* ZnAl2SiN4 (Cm): r2SCAN modulus of elasticity in shear 130 GPa, Young modulus 324 GPa
* CsTh2As2P (P63mc): r2SCAN+rVV10 mean atomic volume 32 A^3/atom
* TlScO3 (Ibca): r2SCAN crystallographic density Dx 7.36 g/cc, formation energy ΔEcp relative to the most competing phases 59 meV/atom, crystal binding energy relative to isolated atoms 5.17 eV per atom
* Ti2TcAl (P4/mmm): r2SCAN crystallographic density Dx 5.92 g/cc, formation energy ΔEcp relative to the most competing phases -27 meV/atom, total DOS at the Fermi energy 0.35 per eV per atom
* Cd15PdTe15 (Pc): r2SCAN modulus of elasticity in shear 14 GPa, Young modulus 37 GPa
* MgAlSiN3 (Cc): r2SCAN heat of formation -1.5 eV per atom
* wurtzite aluminum antimonide: r2SCAN+rVV10 mean atomic volume 29 A^3/atom; vs measured: AlSb (F-43m): volume 28.86 Å³/atom (diffraction)
* Na26Li2Mg24RhBi25 (P2): r2SCAN heat of formation -0.5 eV per atom
* Sr2ZnTiO5 (Ima2): r2SCAN heat of formation -2.9 eV per atom
* Zr3Si2AsS3 (Pmmn), (001) surface: r2SCAN γ_surf 0.4 J/m^2
* diphosphorus trioxide (P2O3) (P21): the study of doping limits (r2SCAN+rVV10, against HSE06's band edges) VBM-referenced Fermi energy at the hole-doping limit -1.07 eV
* Mg3ZnO4 (I-43m): r2SCAN theoretical smallest direct band-gap energy Eg,dir 4.51 eV
* HfNbO4 (P21/c): r2SCAN theoretical band-gap energy 0.0 eV
* silicon carbide (SiC) (P42/mnm): r2SCAN crystallographic density Dx 3.09 g/cc, formation energy ΔEcp relative to the most competing phases 84 meV/atom, crystal binding energy relative to isolated atoms 6.36 eV per atom; vs measured: SiC (6H, P63mc): density 3.21 g/cm³; SiC (phase not stated): cohesive energy 6.14 eV per atom (heat of vaporization)
* Tl2BaO2 (R-3m): a search for hops corrected in HSE06 (with a learned potential, which alone relaxed some or all structures) activation energy for oxygen migration by the vacancy mechanism along the most favourable path, calculated with HSE06 0.50 eV
* ZnSnGeO5 (Pnnm): r2SCAN total magnetic moment per atom 0.0 Bohr magnetons per atom